DFT results

r2SCAN meta-GGA predicts that CuGa7As6Te2 (space group P-4m2) has an atomic volume of 23.9 Å^3/atom. r2SCAN meta-GGA gives Ti4MoRe5 (space group P4/mmm) an atomic volume of 15.0 Å^3/atom. r2SCAN meta-GGA predicts that Zr36GaGe17N18 (space group P-6m2) has an atomic volume of 15.9 Å^3/atom. r2SCAN+rVV10 predicts that Sc5SbAs2 (space group Pnma) (no spin) has an atomic volume of 21.0 Å^3/atom. r2SCAN+rVV10 predicts that Ba3In2O6 (space group I4/mmm) has an atomic volume of 17.2 Å^3/atom. In the lab, it shows a volume of 17.29 Å³/atom (diffraction). r2SCAN meta-GGA gives Zr7GaC8 (space group Fm-3m) (no spin) an atomic volume of 12.9 Å^3/atom. r2SCANh predicts that stephanite (Ag5SbS4) has an atomic volume of 21.3 Å^3/atom. As measured, it has a volume of 20.87 Å³/atom (diffraction). r2SCAN meta-GGA gives Rb2MgSnTe4 (space group I-42m) an atomic volume of 37.1 Å^3/atom.